## ScW2 (Fd-3m, No. 227)
r2SCAN results
volume: 18.4 Å³/atom

## Y2IrSi (Amm2)
r2SCAN results
volume: 22.0 Å³/atom

## CuGa2Ru (Cmme, No. 67)
r2SCAN results
volume: 13.4 Å³/atom

## Er2Ni3In5 (Cmc21)
r2SCAN results
volume: 19.4 Å³/atom

## Ca3Cl8Na2 (R-3m, No. 166)
r2SCAN results
volume: 28.4 Å³/atom

## PtTi5 (Cmmm, No. 65)
r2SCAN results
volume: 16.6 Å³/atom

## CsRbSn2O3 (R-3m)
HSE06+D3 results
volume: 23.5 Å³/atom

## LuAl7Ta16O48 (Fmmm)
r2SCAN results
volume: 10.9 Å³/atom

## Cu2In2S3Te (C2, No. 5)
HSE06 results
volume: 23.6 Å³/atom

## HfCl (hafnium monochloride) (R-3m, No. 166)
r2SCAN+rVV10 results
volume: 21.7 Å³/atom

## SiSe (Cmc21)
r2SCAN+rVV10 results
volume: 24.4 Å³/atom

## BaF6Se (R-3m, No. 166)
r2SCAN+rVV10 results
volume: 14.6 Å³/atom

## Bi2InNbO7 (Imma)
r2SCAN results
volume: 13.8 Å³/atom

## BaLaO (P4/nmm, No. 129)
r2SCAN results
volume: 39.0 Å³/atom

## Ba2Ca2O11P2Se (P21/c, No. 14)
r2SCAN results
volume: 16.4 Å³/atom

## RuB4 (ruthenium tetraboride) (Pnnm, No. 58)
r2SCAN+rVV10 results
volume: 8.2 Å³/atom

## B16P16RuSi31 (C2, No. 5)
r2SCAN results
volume: 15.2 Å³/atom

## N8Ti7Zr (Fm-3m, No. 225)
r2SCAN results
volume: 9.8 Å³/atom

## BaCa2O3 (P-3m1, No. 164)
r2SCAN results
volume: 16.0 Å³/atom

## BrPr3S8Si2 (C2/c, No. 15)
r2SCAN+rVV10 results
volume: 23.6 Å³/atom
expt.: volume = 23.20 Å³/atom (diffraction)

## monoclinic zinc molybdate
r2SCANh results
volume: 10.8 Å³/atom
expt.: ZnMoO4 (P-1): volume = 14.27 Å³/atom (diffraction)

## BaSe4Y2 (Pnma, No. 62)
r2SCAN results
volume: 29.1 Å³/atom

## Sc2Ge2O7 (scandium pyrogermanate) (P21/c, No. 14)
r2SCAN results
volume: 12.4 Å³/atom

## ZrGe2 (Cmcm)
HSE06 results
volume: 18.1 Å³/atom
expt.: volume = 17.78 Å³/atom (diffraction)